r²SCAN+SOC gives monoclinic Mg3Ag2Br8 [C2/m, no. 12] an Eg (r2SCAN+SOC) of 3.45 eV.
r²SCAN+SOC predicts that monoclinic ScAgSe2 [Cm, no. 8] has an Eg (r2SCAN+SOC) of 0.72 eV.
r²SCAN+SOC gives tetragonal YInP2O8 [I-4m2, no. 119] an Eg (r2SCAN+SOC) of 4.14 eV.
r²SCAN+SOC gives TlIrCl6 [R-3m] an Eg (r2SCAN+SOC) of 0.83 eV.
r²SCAN+SOC predicts that monoclinic yttrium thiophosphate [C2/m, no. 12] has an Eg (r2SCAN+SOC) of 1.95 eV.
r²SCAN+SOC gives monoclinic BaTe3O7 [P2_1/c, no. 14] an Eg (r2SCAN+SOC) of 3.63 eV.
r²SCAN+SOC predicts that orthorhombic silicon monosulfide [Cmc2_1, no. 36] has an Eg (r2SCAN+SOC) of 0.36 eV.
r²SCAN+SOC predicts that monoclinic VSrN2 [P2_1/c, no. 14] has an Eg (r2SCAN+SOC) of 0.46 eV.
r²SCAN+SOC predicts that Pa2OF8 [C2/m] has an Eg (r2SCAN+SOC) of 3.67 eV.
r²SCAN+SOC gives orthorhombic TiInF5 [Immm, no. 71] an Eg (r2SCAN+SOC) of 1.54 eV.
r²SCAN+SOC gives trigonal MgCa2S3 [P-3m1, no. 164] an Eg (r2SCAN+SOC) of 2.96 eV.
r²SCAN+SOC gives tetragonal sodium tetrafluoroaurate [I4/mcm, no. 140] an Eg (r2SCAN+SOC) of 2.55 eV.
r²SCAN+SOC gives monoclinic Sr2SiS4 [P2_1/m, no. 11] an Eg (r2SCAN+SOC) of 3.39 eV. When Sr2SiS4 (P21/m) is measured, the band gap is 4.35 eV (monoclinic P21/m, powder, diffuse reflectance).
r²SCAN+SOC gives monoclinic Ga4SiO8 [C2/m, no. 12] an Eg (r2SCAN+SOC) of 3.41 eV.
r²SCAN+SOC gives trigonal Mg2K2Si2O7 [P-31m, no. 162] an Eg (r2SCAN+SOC) of 6.05 eV.
r²SCAN+SOC predicts that triclinic C9H15N3O [P-1, no. 2] has an Eg (r2SCAN+SOC) of 3.86 eV.